* PdCuBe2 (P4/mmm): DFT (r2SCAN) ρ 7.50 g/cm3, atomisation energy per atom 4.21 eV atom⁻¹, D(E<sub>F</sub>) 0.255 per eV per atom
* CsFeGeO<sub>4</sub> (#9): r²SCAN+U net magnetic moment μ 0.00 μ_B/atom
* CsCl-type MnHg: DFT (PBE) net magnetic moment μ 0.00 μ_B/atom
* K<sub>2</sub>ZnTe<sub>2</sub> (#139): hybrid DFT (HSE06) calculated bandgap 2.99 eV; vs lab value: K2ZnTe2 (Ibam): band gap 3.0 eV (powder, optical)
* CsPdMoF<sub>6</sub> (#74): r²SCAN+U ΔH<sub>f</sub> -2.43 eV atom⁻¹
* Li<sub>2</sub>SrCaP<sub>2</sub> (#164): DFT (r2SCAN) net magnetic moment μ 0.00 μ_B/atom
* Re2CoRuOs4 (Amm2): DFT (r2SCAN) net magnetic moment μ 0.00 μ_B/atom
* Bi<sub>2</sub>Se<sub>3</sub> (#12): HSE06+D3 calculated bandgap 0.72 eV; vs lab value: Bi2Se3 (phase not stated): band gap 0.3 eV (bulk, approximate)
* MgNiZn (#74): DFT (r2SCAN) average volume per atom 14.2 Å^3/atom
* RbRuO<sub>3</sub> (#148): DFT (r2SCAN) largest atomic magnetic moment 1.60 Bohr magnetons, saturation magnetization 0.44 T
* rhombohedral LaAlO<sub>3</sub>: the RPA on the volume (on PBEsol's orbitals) V<sub>0</sub> (RPA) 10.99 Å^3/atom; vs lab value: volume 11.05 Å³/atom (diffraction)
* Ra<sub>2</sub>CrWO<sub>6</sub> (#139): r²SCAN+U+rVV10 net magnetic moment μ 0.00 μ_B/atom
* Na<sub>3</sub>La<sub>2</sub>Sb<sub>3</sub> (#166): r²SCAN+rVV10 ρ 5.00 g/cm3, energy above the convex hull of competing phases 48 meV per atom, atomisation energy per atom 3.52 eV atom⁻¹
* CsNaTe (#129): hybrid DFT (HSE06) calculated bandgap 2.90 eV
* Zr<sub>5</sub>CuSb<sub>3</sub> (#193): r²SCAN+rVV10 net magnetic moment μ 0.00 μ_B/atom
* tetragonal Ni8MnMgLa2 (I-42d, tetragonal): DFT (r2SCAN) net magnetic moment μ 0.54 μ_B/atom
* Cs<sub>2</sub>CdSe<sub>2</sub> (#72): r²SCAN+rVV10 net magnetic moment μ 0.00 μ_B/atom
* Si<sub>5</sub>B<sub>2</sub>S (#121): DFT (PBE) ρ 2.55 g/cm3, energy above the convex hull of competing phases 118 meV per atom, atomisation energy per atom 4.82 eV atom⁻¹, D(E<sub>F</sub>) 0.05 per eV per atom
* Na<sub>2</sub>BaSn (#186): DFT (r2SCAN) r2SCAN electronic dielectric constant 12.69
* In2Te3 (I-4): r²SCAN+rVV10 ΔH<sub>f</sub> -0.40 eV atom⁻¹; vs lab value: In2Te3 (β, F-43m): formation enthalpy -199 kJ/mol
* CsLiCdTe2 (I-4m2): r²SCAN+rVV10 phonon frequency with the largest IR intensity 278 cm^-1, integrated intensity of the strongest infrared band 277 km/mol per formula unit, summed intensity of all IR-active modes per unit volume 3.97 km/mol per Å³, relative contribution of the strongest band to the total infrared intensity 42 %, maximum phonon frequency ω<sub>max</sub> at the Gamma point (no NAC) 279 cm^-1
* La<sub>2</sub>CCl<sub>2</sub> (#164): DFT (PBE) ΔH<sub>f</sub> -1.40 eV atom⁻¹
* LiCaAlF<sub>6</sub> (#163): PBE0 calculated E<sub>g</sub>^dir 10.94 eV, ρ 2.96 g/cm3; vs lab value: optical gap 11.07 eV (VUV absorption edge at 112 nm), density 2.99 g/cm³ (trigonal, 300 K)
* PdAuSb<sub>4</sub> (#38): DFT (r2SCAN) ΔH<sub>f</sub> -0.10 eV atom⁻¹